First-principles data

Crystal & Symmetry & Case & Method & Remark & Result & experimental value \\
\hline
tetragonal lanthanum dicarbide & - & - & DFT-PBEsol & - & volume 16 Å³/atom & volume = 16.95 Å³/atom (diffraction) \\
GeSi3 & P-6m2 & -2% biaxial strain in the (0001) plane & Tersoff (force field) & - & volume 20 Å³/atom & - \\
Ni7Ge & Fm-3m & +3.6% biaxial strain in the (001) plane & DFT-HSE06 & - & density of states within about 0.2 eV of the Fermi level 0.261 states/eV per atom; spin polarisation near the Fermi level -13.59 %; largest spin moment on one atom 1.040 μB & - \\
tetragonal tungsten digermanide & I4/mmm & +0.5% uniaxial strain along [110] & DFT-PBEsol & without LO-TO splitting & highest zone-center phonon frequency 269 cm-1 & - \\
monoclinic RuAl7 & P2/m & - & MACE-MPA-0 (machine-learned potential) & - & volume 15 Å³/atom & - \\
trigonal ordered Sc0.25Al0.75N & P3m1 & - & r²SCAN+rVV10 & - & theoretical smallest direct gap 3.361 eV & - \\
TaNb2CN2 & Cm & - & DFT-PBEsol & - & bulk modulus 328 GPa & - \\
rhombohedral Zr3VC2N2 & R-3m & - & PET-OMat-S (machine-learned potential) & not the ground state & elastic constant C44 159.8 GPa; Poisson's ratio (Hill average) 0.230; longitudinal speed of sound in a polycrystal 7.968 km/s; transverse speed of sound in a polycrystal 4.717 km/s; elastic Debye temperature 683.2 K & - \\